Calculated properties

DFT-r2SCAN gives a neutral arsenic monovacancy (V<sub>As</sub>) (site 1 of 2) in orthorhombic Ga<sub>2</sub>PAs (space group Pmc2<sub>1</sub>, no. 26) (32-atom cell) an average outward movement of the atoms coordinating the defect site of -0.174 angstrom and a maximum displacement of a host atom from its unrelaxed position of 0.730 angstrom. HSEsol predicts that a cobalt dopant on a platinum site (Co<sub>Pt</sub>) in tetragonal PtNb<sub>2</sub>Si<sub>2</sub> (space group P4/mbm, no. 127) (1 in 6) has a density of states within about 0.4 eV of the Fermi energy of 0.391 states/eV per atom. PBEsol+DMFT predicts that a gold dopant on a platinum site (Au<sub>Pt</sub>) (4-fold site) in orthorhombic Pt<sub>3</sub>CoLa<sub>2</sub>Ge<sub>4</sub> (space group C222, no. 21) (1 in 9) has a maximum long-time d-shell magnetic moment in the paramagnetic phase of 0.884 μB and a largest instantaneous d-shell moment m<sub>inst</sub> of 1.596 μB. DFT-r2SCAN gives monoclinic La<sub>6</sub>SbBi<sub>5</sub> (space group C2/m, no. 12) a density of states within about 0.4 eV of the Fermi energy of 0.120 states/eV per atom. PET-OMat-S (machine-learned potential) predicts that a (001) slab of monoclinic Ga<sub>3</sub>ZnLa (space group P2<sub>1</sub>/m, no. 11) (5.7 Å film) has a surface energy of 0.51 J/m2. DFT-HSE06 predicts that monoclinic ZrRb<sub>2</sub>Cl<sub>4</sub>Br<sub>2</sub> (space group C2/m, no. 12) (remark: doubtful) has a harmonic mean of the directional hole effective masses of 2.832 m_0. DFT-PBEsol gives Bi substituting for Mo in A15 Mo3Al (space group Pm-3n) (8.33% Bi) a density of states within about 0.4 eV of the Fermi energy of 0.649 states/eV per atom. DFT (LDA) predicts that a neutral titanium-on-manganese antisite (Ti<sub>Mn</sub>) in tetragonal Rh<sub>2</sub>MnTi<sub>3</sub> (space group P4/mmm, no. 123) (24-atom cell) has a density of states within about 0.4 eV of the Fermi energy of 0.880 states/eV per atom. HSEsol gives CaAgBi (space group P63mc) (remark: doubtful: the gap is so narrow that the bands may be crossed or inverted) a calculated E<sub>gap</sub> of 0.12 eV. EV93 gives a freestanding sheet of hexagonal MoTe<sub>2</sub> (molybdenum ditelluride) (space group P-6m2, no. 187) (2 layers) a harmonic mean of the directional hole effective masses of 0.657 m_0. DFT-r2SCAN gives Ca2NF (space group Fd-3m) an average electron effective mass of 0.48 m_0. DFT-r2SCAN predicts that a substitutional arsenic impurity at the nickel site (AsNi) in barium nickelate (space group P6₃mc, No. 186) (1 of 6 replaced) (remark: doubtful: it includes the strain energy of another functional's geometry) has a substitution energy E<sub>sub</sub> of -1.29 eV. mBEEF gives tetragonal RhIr<sub>2</sub>Nb (space group P4/mmm, no. 123) a density of states within about 0.4 eV of the Fermi energy of 0.429 states/eV per atom. r²SCAN+rVV10 predicts that a sulfur dopant on a fluorine site (S<sub>F</sub>) (site 1 of 3) in monoclinic BiNiF<sub>5</sub> (space group C2/c, no. 15) (1 in 20) (remark: not the ground state) has a net magnetic moment of the simulation cell (spin only) of 9 μB and a highest spin moment of any atom of 1.800 μB. SevenNet-l3i5 (machine-learned potential) predicts that a neutral zirconium monovacancy (v<sub>Zr</sub>) in trigonal Bi<sub>2</sub>VZr<sub>3</sub>Hf<sub>3</sub> (space group P31m, no. 157) (27-atom cell, from the pure elements) has an energy of formation of 1.56 eV. DFT-r2SCAN gives a lead dopant on a calcium site (Pb<sub>Ca</sub>) (13-fold site) in tetragonal In<sub>2</sub>Ca<sub>4</sub>O (space group I4<sub>1</sub>/amd, no. 141) (1 in 16) a density of states within about 0.4 eV of the Fermi energy of 0.319 states/eV per atom. DFT-r2SCAN gives orthorhombic Ti<sub>4</sub>HfN<sub>5</sub> (space group Immm, no. 71) a density of states within about 0.2 eV of the Fermi energy of 0.402 states/eV per atom. MACE-MPA-0 (machine-learned potential) predicts that monoclinic ZnBa<sub>2</sub>AsSb (space group P2<sub>1</sub>/m, no. 11) has a volume per atom of 35.9 Å3/atom. DFT-HSE06 predicts that the (100) surface of La2Fe2O3S2 (space group I4/mmm) (5.9 Å film) has a highest spin moment of any atom of 3.363 μB. DFT-HSE06 predicts that monoclinic Al<sub>2</sub>In<sub>3</sub>AsSb<sub>4</sub> (space group C2, no. 5) has a volume per atom of 31.1 Å3/atom. DFT-r2SCAN gives rhombohedral BiIn<sub>2</sub>Te (space group R-3m, no. 166) a lattice parameter a of 4.379 angstrom and a cell length c of 21.97 angstrom. DFT-r2SCAN predicts that a (10-10) slab of hexagonal Zn<sub>3</sub>PtY<sub>3</sub>Si<sub>2</sub> (space group P-62m, no. 189) (17.6 Å film) has a work function of 2.98 eV. DFT-PBEsol predicts that a (10-10) slab of trigonal Co<sub>2</sub>Rh<sub>7</sub> (space group P-31m, no. 162) (7.9 Å film) (remark: not the ground state) has a density of states within about 0.2 eV of the Fermi energy of 1.645 states/eV per atom, a spin polarization around the Fermi energy of 2.09 % and a highest spin moment of any atom of 1.895 μB. revTPSS predicts that a (110) slab of NaCl-type tin selenide (8.4 Å film) has an EA of 3.75 eV. Measurements on SnSe (orthorhombic (GeS-type, Pnma)) find an electron affinity of 4.03 eV ((100) face, photoemission plus optical absorption). optB88-vdW predicts that neutral nitrogen at an interstitial site (N<sub>i</sub>) in cubic Ni<sub>4</sub>PdMn (space group F-43m, no. 216) (24-atom cell) (remark: doubtful) has a net magnetic moment of the simulation cell (spin only) of 18.66 μB. DFT-PBEsol predicts that a (111) slab of cubic Cd<sub>3</sub>Zr (space group Pm-3m, no. 221) (12.5 Å film) has a surface energy of 1.25 J/m2. mTASK gives monoclinic Co<sub>5</sub>Ir<sub>2</sub> (space group C2/m, no. 12) a density of states within about 0.2 eV of the Fermi energy of 0.629 states/eV per atom, a spin polarization around the Fermi energy of -59.76 % and a highest spin moment of any atom of 2.178 μB. DFT-HSE06 gives a (010) slab of orthorhombic KRbC<sub>2</sub> (space group Pnma, no. 62) (8.6 Å film) a surface energy of 0.26 J/m2. r²SCAN+D3(BJ)-ATM gives neutral fluorine at an interstitial site (F<sub>i</sub>) in rhombohedral Al<sub>2</sub>GaIn<sub>4</sub>As<sub>7</sub> (space group R3m, no. 160) (42-atom cell, from the pure elements) an energy of formation of -2.13 eV. rVV10 gives a selenium dopant on a bismuth site (Se<sub>Bi</sub>) in rhombohedral bismuth telluride (space group R-3m, no. 166) (1 in 14) a substitution energy E<sub>sub</sub> of 1.42 eV. optB88-vdW gives a neutral platinum-on-arsenic antisite (Pt<sub>As</sub>) in cubic PtSbAs (space group P2<sub>1</sub>3, no. 198) (48-atom cell, from the pure elements) (remark: doubtful: it includes the strain energy of another functional's geometry) an energy of formation of 1.63 eV. SCAN+rVV10 predicts that rhombohedral NiPdF<sub>6</sub> (space group R-3, no. 148) has a highest spin moment of any atom of 1.701 μB.